cubic boron arsenide, Cd dopant on a B site, substitution level 1/27 by GFN1-xTB (tight binding) → calculated widest gap near the Fermi level 0.819 eV, calculated gap between filled and empty levels 0.000 eV; vs expt.: undoped BAs (cubic (zinc blende), F-43m): band gap 1.82 eV (single crystal, 300 K, UV-visible absorption)
CaAuSb, film, in (101̄0) orientation,, approximately 8 Å thick, with Hg on the outermost Au sites by HSE06 hybrid DFT → calculated band gap 0.00 eV